Simulation summary

Crystal; Symmetry; Method; Remark; Result; measured
AlGa3PSb3; Pm; PET-OMAD-S (machine-learned potential); -; "Hill shear modulus 28.47 GPa; modulus of elasticity (Hill average) 72.75 GPa; highest Gamma-point phonon wavenumber of the calculated cell 375.2 cm-1; mixing enthalpy with respect to Amm2 Ga4PSb3 and Amm2 Al4PSb3 1.544 meV per atom; Poisson's ratio (Voigt–Reuss–Hill average) 0.278; Vickers hardness H_V from an empirical formula 4.300 GPa"; -
rhombohedral Ru4GeSi3; R3, No. 146; MACE-MPA-0 (machine-learned potential); -; "Hill shear modulus 107.2 GPa; modulus of elasticity (Hill average) 266.0 GPa; elastic tensor component C11 341.4 GPa; elastic tensor component C12 110.4 GPa; elastic tensor component C13 73.20 GPa; elastic tensor component C33 341.3 GPa"; -
CsZnBr3; P63/mmc; PET-OMat-S (machine-learned potential); -; "Hill shear modulus 3.92 GPa; modulus of elasticity (Hill average) 10.57 GPa; elastic tensor component C11 18.56 GPa; elastic tensor component C12 7.62 GPa; elastic tensor component C13 4.22 GPa; elastic tensor component C33 36.88 GPa"; -
trigonal Ga6As5N; P31m, No. 157; PET-MAD-S 1.6 (machine-learned potential); -; "Hill shear modulus 47.09 GPa; modulus of elasticity (Hill average) 117.0 GPa; highest Gamma-point phonon wavenumber of the calculated cell 513.3 cm-1; mixing enthalpy with respect to P63mc GaN and P63mc GaAs 101.4 meV per atom; Poisson's ratio (Voigt–Reuss–Hill average) 0.243; Vickers hardness H_V from an empirical formula 7.111 GPa"; -
cubic strontium titanate; Pm-3m, No. 221; DFT-PBE; -; "Hill shear modulus 110.0 GPa; modulus of elasticity (Hill average) 271.2 GPa; elastic tensor component C11 311.7 GPa; elastic tensor component C12 97.73 GPa; elastic tensor component C44 112.0 GPa"; shear modulus 116.8 GPa, Young's modulus 285 GPa, C11 318.1 GPa (cubic, single crystal), C12 100.64 GPa (cubic, single crystal, 298 K), C44 121.5 GPa (single crystal, 300 K)
Sn4Se7S; R3m; DFT-PBE; -; "Hill shear modulus 19.64 GPa; modulus of elasticity (Hill average) 48.75 GPa; highest Gamma-point phonon wavenumber of the calculated cell 267.0 cm-1; mixing enthalpy with respect to Fd-3m SnS2 and Fd-3m SnSe2 2.176 meV per atom; Poisson's ratio (Voigt–Reuss–Hill average) 0.241; longitudinal sound speed in the polycrystalline material 3.298 km/s"; -
cubic Ir3CoTi4Sb4; P-43m, No. 215; PET-OMat-S (machine-learned potential); -; "Hill shear modulus 58.01 GPa; modulus of elasticity (Hill average) 154.3 GPa; highest Gamma-point phonon wavenumber of the calculated cell 284.3 cm-1; mixing enthalpy with respect to F-43m TiCoSb and F-43m TiIrSb 7.981 meV per atom; Poisson's ratio (Voigt–Reuss–Hill average) 0.330; longitudinal sound speed in the polycrystalline material 4.896 km/s"; -
tetragonal SnCsI2Cl; P4/mmm, No. 123; DFT-PBEsol; -; "Hill shear modulus 9.12 GPa; modulus of elasticity (Hill average) 23.81 GPa; highest Gamma-point phonon wavenumber of the calculated cell 60.62 cm-1; Poisson's ratio (Voigt–Reuss–Hill average) 0.305; longitudinal sound speed in the polycrystalline material 2.764 km/s; transverse acoustic velocity v_T in polycrystalline form 1.463 km/s"; -
orthorhombic BiAl4W4Sb3; Imm2, No. 44; PET-OMat-S (machine-learned potential); -; "Hill shear modulus 107.9 GPa; modulus of elasticity (Hill average) 259.4 GPa; highest Gamma-point phonon wavenumber of the calculated cell 326.7 cm-1; mixing enthalpy with respect to I4mm WAlBi and I4mm WAlSb 6.204 meV per atom"; -
PdPtTe2; Pm; PET-OMat-S (machine-learned potential); -; "Hill shear modulus 16.77 GPa; modulus of elasticity (Hill average) 47.10 GPa"; -
Sr7Ca; Fm-3m; MACE-MPA-0 (machine-learned potential); -; "Hill shear modulus 6.93 GPa; modulus of elasticity (Hill average) 17.73 GPa; elastic tensor component C11 18.24 GPa; elastic tensor component C12 10.96 GPa; elastic tensor component C44 10.64 GPa; highest Gamma-point phonon wavenumber of the calculated cell 109.7 cm-1"; -
orthorhombic Pd2GeSi; Pmn21, No. 31; MACE-MPA-0 (machine-learned potential); -; "Hill shear modulus 48.90 GPa; modulus of elasticity (Hill average) 129.7 GPa; Poisson's ratio (Voigt–Reuss–Hill average) 0.326; longitudinal sound speed in the polycrystalline material 4.755 km/s; transverse acoustic velocity v_T in polycrystalline form 2.415 km/s; θ_D^el 323.0 K"; -
orthorhombic niobium pentoxide; Pbam, No. 55; MACE-MPA-0 (machine-learned potential); -; "Hill shear modulus 20.26 GPa; modulus of elasticity (Hill average) 51.34 GPa"; "Nb2O5 (P2/m): shear modulus 58.5 GPa (polycrystal, 295 K, sonic resonance); Nb2O5 (phase not stated): Young's modulus 180 GPa (298 K)"
AgCuAs2S2; Pmn21; SevenNet-l3i5 (machine-learned potential); -; "Hill shear modulus 16.33 GPa; modulus of elasticity (Hill average) 44.44 GPa"; -
Ru3IrO8; P2/m; GFN1-xTB (tight binding); -; "Hill shear modulus 70.40 GPa; modulus of elasticity (Hill average) 185.7 GPa"; -
tetragonal Al8Ni2Co4RhPt; I4/mmm, No. 139; MACE-MPA-0 (machine-learned potential); -; "Hill shear modulus 87.04 GPa; modulus of elasticity (Hill average) 226.2 GPa; highest Gamma-point phonon wavenumber of the calculated cell 365.6 cm-1; mixing enthalpy with respect to P4/mmm RhCo2NiAl4 and P4/mmm PtCo2NiAl4 -4.638 meV per atom; Poisson's ratio (Voigt–Reuss–Hill average) 0.299; longitudinal sound speed in the polycrystalline material 6.444 km/s"; -
indium phosphide; -; GFN1-xTB (tight binding); -; "Hill shear modulus 24.67 GPa; modulus of elasticity (Hill average) 66.03 GPa; elastic tensor component C11 90.28 GPa; elastic tensor component C12 56.98 GPa; elastic tensor component C44 32.11 GPa; Poisson's ratio (Voigt–Reuss–Hill average) 0.338"; shear modulus 33 GPa, Young's modulus 95 GPa (polycrystal), C11 101.1 GPa, C12 58 GPa (cubic, single crystal, 298 K), C44 46 GPa, Poisson's ratio 0.292 (isotropic average of measured elastic constants)
monoclinic Ge2Sn3SiN8; Cm, No. 8; PET-OMat-S (machine-learned potential); -; "Hill shear modulus 123.6 GPa; modulus of elasticity (Hill average) 302.1 GPa; highest Gamma-point phonon wavenumber of the calculated cell 799.3 cm-1; mixing enthalpy with respect to R3m GeSi2N4 and R3m GeSn2N4 57.44 meV per atom"; -
monoclinic Sn2GeSiO8; P2/m, No. 10; rigid-ion Morse (force field); -; "Hill shear modulus 129.2 GPa; modulus of elasticity (Hill average) 331.1 GPa; highest Gamma-point phonon wavenumber of the calculated cell 927.8 cm-1"; -
cubic GaB3Sb4; P-43m, No. 215; MACE-MPA-0 (machine-learned potential); -; "Hill shear modulus 37.80 GPa; modulus of elasticity (Hill average) 99.26 GPa; elastic tensor component C11 126.2 GPa; elastic tensor component C12 69.55 GPa; elastic tensor component C44 45.87 GPa; Poisson's ratio (Voigt–Reuss–Hill average) 0.313"; -
monoclinic aluminum metaphosphate; Cc, No. 9; MACE-MPA-0 (machine-learned potential); -; "Hill shear modulus 59.69 GPa; modulus of elasticity (Hill average) 139.2 GPa; highest Gamma-point phonon wavenumber of the calculated cell 1288 cm-1; Poisson's ratio (Voigt–Reuss–Hill average) 0.166; longitudinal sound speed in the polycrystalline material 7.345 km/s; transverse acoustic velocity v_T in polycrystalline form 4.647 km/s"; -
orthorhombic Al4TaTi; Amm2, No. 38; PET-MAD-S 1.6 (machine-learned potential); -; "Hill shear modulus 81.15 GPa; modulus of elasticity (Hill average) 197.2 GPa; Poisson's ratio (Voigt–Reuss–Hill average) 0.215; longitudinal sound speed in the polycrystalline material 6.140 km/s; transverse acoustic velocity v_T in polycrystalline form 3.701 km/s; θ_D^el 486.3 K"; -
trigonal ZnCdMgO3; P3m1, No. 156; DFT-PBEsol; -; "Hill shear modulus 28.81 GPa; modulus of elasticity (Hill average) 79.99 GPa; elastic tensor component C11 164.7 GPa; elastic tensor component C12 90.17 GPa; elastic tensor component C13 87.62 GPa"; -
monoclinic Ir3Te5Se; Cm, No. 8; PET-OMat-S (machine-learned potential); -; "Hill shear modulus 41.89 GPa; modulus of elasticity (Hill average) 108.0 GPa; highest Gamma-point phonon wavenumber of the calculated cell 214.0 cm-1; mixing enthalpy with respect to C2/m IrTe2 and C2/m IrSe2 -2.695 meV per atom; Poisson's ratio (Voigt–Reuss–Hill average) 0.288; longitudinal sound speed in the polycrystalline material 3.755 km/s"; -
orthorhombic Ga4InAs5; Imm2, No. 44; DFT-PBE; doubtful; "Hill shear modulus 36.11 GPa; modulus of elasticity (Hill average) 89.62 GPa; Poisson's ratio (Voigt–Reuss–Hill average) 0.241; Vickers hardness H_V from an empirical formula 5.452 GPa; longitudinal sound speed in the polycrystalline material 4.540 km/s; transverse acoustic velocity v_T in polycrystalline form 2.652 km/s"; -
monoclinic InCsTe3; P21/c, No. 14; PET-OMat-S (machine-learned potential); -; "Hill shear modulus 2.73 GPa; modulus of elasticity (Hill average) 7.03 GPa"; -
In2Ga2Sb3P; R3m; DFT-PBE; doubtful; "Hill shear modulus 14.73 GPa; modulus of elasticity (Hill average) 39.78 GPa; elastic tensor component C11 61.83 GPa; elastic tensor component C12 45.40 GPa; elastic tensor component C13 24.42 GPa; elastic tensor component C33 86.62 GPa"; -
monoclinic SnGeS2Se2; C2/m, No. 12; PET-MAD-S 1.6+D3(BJ) (machine-learned potential); -; "Hill shear modulus 20.27 GPa; modulus of elasticity (Hill average) 51.70 GPa; Poisson's ratio (Voigt–Reuss–Hill average) 0.275"; -
orthorhombic RuTaO4; Pmmm, No. 47; SevenNet-0 (machine-learned potential); -; "Hill shear modulus 62.80 GPa; modulus of elasticity (Hill average) 172.8 GPa; highest Gamma-point phonon wavenumber of the calculated cell 689.0 cm-1; Poisson's ratio (Voigt–Reuss–Hill average) 0.376; longitudinal sound speed in the polycrystalline material 6.161 km/s; transverse acoustic velocity v_T in polycrystalline form 2.745 km/s"; -
monoclinic Cd7MgS4Te2Se2; Pm, No. 6; PET-MAD-S 1.6+D3(BJ) (machine-learned potential); -; "Hill shear modulus 15.15 GPa; modulus of elasticity (Hill average) 41.40 GPa; highest Gamma-point phonon wavenumber of the calculated cell 329.0 cm-1; mixing enthalpy with respect to Pm Cd4S2TeSe and Pm Mg4S2TeSe -1.319 meV per atom; Poisson's ratio (Voigt–Reuss–Hill average) 0.366; longitudinal sound speed in the polycrystalline material 3.761 km/s"; -
tetragonal CoFe2Mn; P4mm, No. 99; MACE-MPA-0 (machine-learned potential); -; "Hill shear modulus 84.45 GPa; modulus of elasticity (Hill average) 214.9 GPa; elastic tensor component C11 233.5 GPa; elastic tensor component C12 118.2 GPa; elastic tensor component C13 129.8 GPa; elastic tensor component C33 197.8 GPa"; -
tetragonal CaSrF4; P4/mmm, No. 123; DFT-PBEsol; -; "Hill shear modulus 36.77 GPa; modulus of elasticity (Hill average) 95.46 GPa; elastic tensor component C11 125.8 GPa; elastic tensor component C12 61.22 GPa; elastic tensor component C13 47.26 GPa; elastic tensor component C33 147.1 GPa"; -